First-principles data

formula, space group, case, method, volume per atom [Å^3/atom], lab value
HfNb2CN2, P3m1, +1% biaxial strain in the (11-20) plane, DFT-PBEsol, 11, -
hcp Pd, P63/mmc, -, DFT-r2SCAN, 15, Pd (Fm-3m): volume 14.71 Å³/atom (diffraction)
L11 CuPt, "R-3m, rhombohedral", -, EAM (force field), 13, -
Ga4PAs3, P3m1, -, PBE+D4, 22, -
GeTe, "P63/mmc, hexagonal", -, DFT-PBEsol, 27, GeTe (Fm-3m): volume 26.81 Å³/atom (diffraction)
Rb2NaAgTi2O6, "C2, monoclinic", -, PET-OMAD-S (machine-learned potential), 15, -
PtPdSi4, "R-3m, rhombohedral", -, DFT-PBE, 16, -
TiMo3Fe8, "P3m1, trigonal", -1.5% axial strain in the [0001] direction, DFT (LDA), 11, -
ThCo2, "Fd-3m, cubic", -, DFT-r2SCAN, 15, -
TiZr2Al, "R-3m, rhombohedral", -1.6% axial strain in the [11-20] direction, EAM (force field), 20, -
Na2MnZnSb2, P-4m2, +1% biaxial strain in the (001) plane, SevenNet-0 (machine-learned potential), 25, -
Sr5V3Ni2O15, "P-3m1, trigonal", -, PBE+U, 12, -
AlB3N3P, Cm, -, PET-OMat-S (machine-learned potential), 9, -
NbCrN2, Pmm2, +2.4% uniaxial strain along [001], CHGNet 0.3.0 (machine-learned potential), 10, -
Hf2Ta3C5, "R-3m, rhombohedral", at 1.5 GPa, PET-MAD-S 1.6 (machine-learned potential), 12, -
spinel CoNi2S4, Fd-3m, at 12 GPa, DFT-PBEsol, 13, -